First-principles data

Calculations on Hf2PbSiO8 [I-4m2, #119] with GGA-PBE yield a wavenumber of the lowest-lying optical phonon at the Brillouin zone centre (negative if imaginary) of -86.69 cm⁻¹, an ε_∞ (isotropic average) of 4.913 and an orientationally averaged refractive index in the long-wavelength limit of 2.216.

Calculations on a 2D form of ordered Sn0.5Ge0.5Bi2Te4 (uniaxial ε = +2% along the shortest lattice translation) with rSCAN yield a calculated lowest direct bandgap of 1.076 eV.

With PET-MAD-S 1.6 (machine-learned potential), we obtain for ZrMo3N4 [P2/m, #10] an E_f of -0.8 eV/atom.

Calculations on cubic perovskite SrTiO3 (+4.5% biaxial strain parallel to (001), zero out-of-plane strain) with DFT-LDA (remark: without LO-TO splitting) yield a highest-frequency Γ mode without LO–TO splitting of 510 cm⁻¹. Experimentally, unstrained SrTiO3 (cubic perovskite, Pm-3m) has a highest zone-centre phonon of 546 cm⁻¹ (earlier experimental reports).

With GGA-PBEsol, we obtain for bcc Fe [Im-3m, #229] a mass per unit volume of 8.428 g/cm^3, a mean distance to the closest neighbouring atom of 2.427 Å, a unit-cell parameter a of 2.802 Å and a mean bond length between the Fe site and its 8 nearest neighbours of 2.427 Å. In the lab, it shows a density of 7.874 g/cm³ (bcc, 293 K) and a = 2.866 Å (bcc, polycrystal, 298 K, high-purity vacuum-melted iron).

Calculations on ZrSnS3Se [P3m1, #156] (at 4.5 GPa) with DFT-LDA yield a mean atomic volume of 21 Å³ per atom.

Calculations on ordered SrZr0.5Ti0.5O3 [P4/mmm, #123] with HSE yield a calculated bandgap of 3.3 eV.

With BLYP, we obtain for wurtzite HgTe [P63mc, #186] ((11-20)-plane biaxial strain: +1.2%) an E(ε) − E(0) of 1.718 meV atom⁻¹ and a half-trace of the in-plane stress tensor (compression negative) of 0.586 GPa.

Calculations on ordered Hf0.5Zr0.25Ti0.25O2 [Pm, #6] (+3% biaxial strain parallel to (001), zero out-of-plane strain) with GGA-PBEsol yield a half-trace of the in-plane stress tensor (compression negative) of 8.835 GPa.

With MACE-MPA-0 (machine-learned potential), we obtain for Cu2ZnHfO4 [P-3m1] a mean atomic volume of 13 Å³ per atom.

Calculations on spinel CdAl2S4 [Fd-3m, #227] with GGA-PBE yield a wavenumber of the lowest-lying optical phonon at the Brillouin zone centre (negative if imaginary) of 95.74 cm⁻¹, an ε_∞ (isotropic average) of 6.363, an orientationally averaged refractive index in the long-wavelength limit of 2.522 and a birefringence Δn (n_e − n_o) of 0.000.

Calculations on ordered Mg0.25Cd0.125Zn0.625O [Cm, #8] ((001)-plane biaxial strain: +1%) with HSE yield a calculated lowest direct bandgap of 2.471 eV.